Task: estimate the DFT-r2SCAN result for orthorhombic Pb₂AuPdNa₂ in F222.
Answer: volume per atom 23.2 Å3/atom

Q: What does MACE-MPA-0+D3(BJ) (machine-learned potential) give for monoclinic La₄SeSO₁₂ in C2?
A: The volume per atom is 14.0 Å3/atom.

Q: What does optB86b-vdW give for the (100) face of δ-Ni₃Nb (8.4 Å film)?
A: The E_vac − E_F is 4.94 eV.

Task: estimate the DFT-PBE result for c-boron arsenide.
Answer: unit-cell edge length a 4.817 Å, ρ 5.096 g/cm3, avg. NN distance r_NN 2.086 Å and mean nearest-neighbour (NN) distance of boron for a coordination number of 4 2.086 Å
When BAs (F-43m) is measured, a = 4.777 Å and the density is 5.22 g/cm³ (zincblende, 300 K).

Q: What does DFT-PBE give for tetragonal ZrTiO₄ (zirconium titanate) in I4₁/a?
A: The computed VBM–CBM gap is 3.22 eV.
When ZrTiO4 (alloy, Pbcn) is measured, the band gap is 3.65 eV (diffuse reflectance at room temperature).

Q: What does DFT-PBE give for a neutral sulfur monovacancy in tetragonal CuLi₂S₂ in P4̄m2 (under -1.5% of biaxial strain in the (001) plane (on the ordered crystal's own axes), 30-atom cell, from the pure elements)?
A: The energy of formation is 0.66 eV.

Q: What does DFT-PBE give for the (100) face of tetragonal Ni₂CoSi₆ in I4/mmm (3.8 Å film)?
A: The E_vac − E_F is 4.53 eV.

Q: What does DFT-r2SCAN give for monoclinic Zn₂Mg₃HgS₄Se₂ in Cm?
A: The ΔH_f is -1.13 eV atom⁻¹.